formula  space group  system  theory  remark  result  lab value
monoclinic Sc3AsS2Se4  No. 8  +1.5% uniaxial strain along [010]  rVV10  without LO-TO splitting  maximum zone-center phonon frequency (no LO-TO splitting) 302 cm⁻¹  -
Hf5S3Se5Te2  P3m1  -  rVV10  without LO-TO splitting  maximum zone-center phonon frequency (no LO-TO splitting) 296 cm⁻¹  -
TiSn2S6  P-31m  -  HSE06+D3(BJ)  without LO-TO splitting  maximum zone-center phonon frequency (no LO-TO splitting) 369 cm⁻¹  -
tetragonal GaVHf  No. 129  -  DFT-PBEsol  doubtful  ab-plane electron-phonon resistivity at 300 K 27.31 μΩ-cm; phonon-limited electrical resistivity ρc at 300 K 68.25 μΩ-cm; electron-phonon coupling strength λ 0.599; electron MFP at 300 K 3.333 nm  -
trigonal Al2AsSb  No. 156  +1% biaxial strain in the (0001) plane  DFT-HSE06  -  computed minimum direct band gap 0.886 eV  -
cubic GaLa3C  No. 221  -  HSE03  -  computed Eg 0.00 eV  -
monoclinic NiZr2S4  No. 8  -  AM05+U  -  atomic volume 18.4 Å3/atom  -
tetragonal Ni2ZrSi2  No. 139  at 10 GPa  DFT-PBEsol  -  atomic volume 12.8 Å3/atom  Ni2ZrSi2 (I4/mmm) at ambient pressure: volume 13.61 Å³/atom (diffraction)
tetragonal Ga7P2As2Sb3  No. 119  -  SCAN  -  computed minimum direct band gap 0.219 eV  -
NbInO2  R-3m  on the lattice of VInO2  DFT-r2SCAN  without LO-TO splitting  maximum zone-center phonon frequency (no LO-TO splitting) 535 cm⁻¹  -
SOF2  P1  -  HSE06+D3(BJ)  -  computed minimum direct band gap 7.205 eV  -
Ba3In2Zn  P4/mmm  -  PET-OMAD-S (machine-learned potential)  without LO-TO splitting  maximum zone-center phonon frequency (no LO-TO splitting) 97 cm⁻¹  -